First-principles data

formula	space group	system	theory	remark	result	lab value
BiSb3Se2Te4	R3m	under biaxial strain of +1% in the (0001) plane	PBE+D3(BJ)	-	a-axis length 4.260 Å; unit-cell edge length c 58.00 Å; ρ_calc 6.791 g/cm^3; average nearest-neighbor distance 2.994 Å; min. Bi–1NN distance 3.042 Å; distance from Bi to its farthest first-shell neighbor 3.093 Å	-
hexagonal CdTe	-	-	DFT (r2SCAN)	-	V/N 35.0 A^3/atom	CdTe (F-43m): volume = 34.01 Å³/atom (diffraction)
Ge5C3	P-43m	-	PET-MAD-S 1.6 (machine-learned potential)	without LO-TO splitting	highest-frequency Γ mode without LO–TO splitting 610 cm^-1	-
Pd-Ir-Al compound PdIrAl4	P4/mmm	-	SCAN	-	DOS within ~0.2 eV of EF 0.415 states/eV per atom	-
GeSiCSn	P3m1	-	DFT (PBEsol)	-	V/N 18.4 A^3/atom	-
Cu-Ga-Cd compound CuGaCd	Pmmm	under biaxial strain of -1.5% in the (001) plane	DFT (PBEsol)	doubtful	strain along the (001) plane normal 1.033 %	-
lead hafnium titanium oxide (Pb2HfTiO6)	Pmm2	-	DFT (PBEsol)	doubtful	distance from O to its farthest first-shell neighbor 2.240 Å	-
RuCo2NiSi8	R3m	at 7.5 GPa	DFT (r2SCAN)	-	volume strain εV -3.576 %	-
tungsten niobium oxide (WNbO4)	Cmmm	-	DFT (PBE)	-	ρ_calc 8.093 g/cm^3; average nearest-neighbor distance 2.009 Å; a-axis length 7.041 Å; lattice constant b 7.099 Å; unit-cell edge length c 2.797 Å; average distance from the Nb site to its 6 nearest neighbors 2.075 Å	-
Rh-Pt compound RhPt2	P-3m1	under biaxial strain of +1.5% in the (0001) plane	DFT (PBE)	-	strain along the (0001) plane normal -1.375 %	-
AuSbAsBr	R3m	on the lattice of AuSbAsI	TPSS	-	DOS within ~0.2 eV of EF 0.675 states/eV per atom; mean Fermi velocity ⟨vF⟩ 4.697 10⁵ m/s	-
Al2BiAs	P-4m2	-	SevenNet-l3i5 (machine-learned potential)	without LO-TO splitting	highest-frequency Γ mode without LO–TO splitting 303 cm^-1	-
rutile-type IrO2	-	under 8 GPa pressure	vdW-DF2	-	DOS within ~0.2 eV of EF 0.542 states/eV per atom	-
potassium silver iodide (KAg2I3)	Cmcm	-	DFT (PBEsol)	-	formation energy -0.77 eV atom⁻¹	-
fluorite-type CoSi2	Fm-3m	+0.8% biaxial strain in the (110) plane	PET-MAD-S 1.6 (machine-learned potential)	-	energy relative to the unstrained structure 1.138 meV/atom; avg. in-plane stress (+ = tension) 1.870 GPa	-
Cd6Te5Se	P31m	under biaxial strain of +1.6% in the (0001) plane	DFT (PBE)	-	hole effective mass mh* harmonically averaged over directions 0.139 m_e; energy relative to the unstrained structure 3.212 meV/atom; avg. in-plane stress (+ = tension) 1.019 GPa	-